DFT results

According to PBEsol, Hf3TiCrN4 (Cm) has a formation energy of -1.51 eV per atom.
According to PET-MAD-S 1.6 (machine-learned potential), trigonal Hf7ZrC3N5 (P3m1) has a bulk modulus of 225 GPa.
At the r2SCAN+rVV10 level, a nanosheet of hexagonal molybdenum ditelluride (MoTe2) (P-6m2) (2 layers) shows a cleavage energy of 0.23 J/m².
At the HISS level, the (100) facet of tetragonal Cd5SSe4 (I-4) (4.8 Å film) shows a computed smallest direct gap of 2.949 eV.
At the rigid-ion Morse (force field) level, beta-cristobalite SiO2 (I-42d) (remark: doubtful) shows a volume of 17.0 Å³ per atom. When SiO2 (P3121) is measured, the volume is 12.58 Å³/atom (diffraction).
According to r2SCAN, the neutral point defect V_Al (4-fold site) in orthorhombic BaMgAl2Si (Imm2) (25-atom cell) has a density of states within about 0.4 eV of the Fermi level of 0.310 states/eV per atom.
At the r2SCAN level, the point defect Hf_Sn in tetragonal Ba3Sn2O7 (I4/mmm) (1 in 4) shows a lattice constant a of 4.152 Å, a lattice constant c of 21.64 Å, a mean distance from the doped site to its 6 nearest neighbours of 2.083 Å and a change in volume per atom of 0.547 %.
According to PBEsol, the (010) facet of orthorhombic RuIrCo3 (Imm2) (3.5 Å film) has a magnetic moment of 0.98 μB per atom.